Simulation summary

With rVV10, we obtain for rhombohedral La2SeF2Cl2 [R-3m] (+1.2% uniaxial strain along [1-100]) a theoretical smallest direct gap of 2.474 eV.
With MS0, we obtain for rhombohedral strontium lutetium oxide Sr3Lu4O9 [R32] (on the lattice of Ba3Lu4O9) a theoretical smallest direct gap of 3.444 eV.
Calculations on trigonal LiAlS2 (lithium aluminum disulfide) [P3m1] with LDA yield a theoretical smallest direct gap of 3.195 eV.
With HSE06, we obtain for orthorhombic SiO2 (silica) [Pna21] a theoretical smallest direct gap of 7.650 eV. When SiO2 (P42/mnm) is measured, the optical gap is 8.75 eV (single crystal, 290 K, optical absorption threshold).
With HISS, we obtain for trigonal Al3BN3P [P3m1] a theoretical smallest direct gap of 3.145 eV.
Calculations on tetragonal barium gallium aluminum selenide BaGaAlSe4 [P4/nbm] (-1.5% biaxial strain in the (001) plane) with rVV10 yield a theoretical smallest direct gap of 1.903 eV.
Calculations on CdZn3Se4 [Pmm2] with sX-LDA yield a theoretical smallest direct gap of 1.891 eV. In experiments on CdZn3Se4 (alloy, F-43m), the band gap is 2.46 eV (film, 15 K, photoluminescence).
Calculations on wurtzite ZnO [P63mc] (-1.5% biaxial strain in the (10-10) plane) with DD-r2SCANH yield a theoretical smallest direct gap of 3.364 eV. Experiment gives unstrained ZnO (P63mc) a band gap of 3.37 eV (powder, 10 K, photoluminescence).
With DD-RSH-CAM, we obtain for trigonal lithium tin gallium fluoride LiSnGaF6 [P312] a theoretical smallest direct gap of 7.561 eV.
Calculations on monoclinic CaAl2O4 (monocalcium aluminate) [P21/m] (+2.4% uniaxial strain along [100]) with WC yield a theoretical smallest direct gap of 5.073 eV.
With PBEsol, we obtain for orthorhombic Ag2MgGeS2Se2 [Fmm2] a theoretical smallest direct gap of 0.325 eV.
Calculations on rhombohedral ordered Mg0.2Cd0.8Se [R3m] (-2.4% biaxial strain in the (0001) plane) with r2SCAN+D3(BJ)-ATM yield a theoretical smallest direct gap of 1.280 eV.
With revTPSS, we obtain for monoclinic lanthanum yttrium oxide LaYO4 [Cm] a theoretical smallest direct gap of 3.945 eV.
With r2SCAN, we obtain for CuAu-type copper indium sulfide (+3% biaxial strain in the (100) plane) (remark: doubtful: the gap is so narrow that the bands may be crossed or inverted) a theoretical smallest direct gap of 0.105 eV. As measured, unstrained CuInS2 (tetragonal, I-42d) has a band gap of 1.5 eV (direct).
With r2SCAN, we obtain for rhombohedral AgPbSeI [R3m] (on the lattice of NaPbSeI) a theoretical smallest direct gap of 1.984 eV.
Calculations on fergusonite yttrium niobate [C2/c] with RS-DDH yield a theoretical smallest direct gap of 5.928 eV. In experiments on it, the band gap is 4.55 eV (monoclinic fergusonite, powder, UV-vis diffuse reflectance).
Calculations on rhombohedral GaOF [R3m] (at 6 GPa) with HSE06+D3 yield a theoretical smallest direct gap of 5.635 eV.
Calculations on trigonal magnesium beryllium phosphide MgBe2P2 [P-3m1] with HSE06 yield a theoretical smallest direct gap of 3.519 eV.
Calculations on KGeP [P3m1] with WC yield a theoretical smallest direct gap of 0.704 eV.
Calculations on orthorhombic MgLuNO [Pmma] with DD-RSH-CAM yield a theoretical smallest direct gap of 3.284 eV.
Calculations on rhombohedral scandium gallium zinc oxide ScGaZnO4 [R3m] (on the lattice of InGaZnO4) with PBEsol yield a theoretical smallest direct gap of 2.226 eV.
Calculations on monoclinic barium titanium vanadium oxide BaTiV2O8 [C2/m] with MS0 yield a theoretical smallest direct gap of 2.948 eV.
Calculations on monoclinic Ca4PCl5 [C2/m] (+2% uniaxial strain along [100], other dimensions held) with HSE06 yield a theoretical smallest direct gap of 2.872 eV.
With mBEEF, we obtain for rhombohedral Sr3Zn3BiAs2H3 [R3] (at 5 GPa) a theoretical smallest direct gap of 1.418 eV.
Calculations on HgZn3S3Te [R3m] with HISS yield a theoretical smallest direct gap of 0.171 eV.
Calculations on monoclinic LiC2O2 [C2/m] (+2% biaxial strain in the (010) plane) with mBEEF yield a theoretical smallest direct gap of 2.975 eV.
Calculations on rhombohedral Cd2Be3STe4 [R3m] with r2SCAN0 yield a theoretical smallest direct gap of 2.271 eV.
With HSE06, we obtain for rhombohedral cesium lutetium telluride CsLuTe2 [R-3m] a theoretical smallest direct gap of 2.657 eV.
With HSE06, we obtain for trigonal Mg2Cd4S3Se3 [P3m1] (+2% biaxial strain in the (0001) plane, other dimensions held) a theoretical smallest direct gap of 2.002 eV.
Calculations on Be2SSe [I-42d] with PBEsol yield a theoretical smallest direct gap of 2.607 eV.
With HSE06, we obtain for rhombohedral ordered Ga0.5Al0.5N [R3m] a theoretical smallest direct gap of 3.895 eV.
With HSE06, we obtain for CsKWO2F4 [Cm] (+3% biaxial strain in the (001) plane, other dimensions held) a theoretical smallest direct gap of 4.816 eV.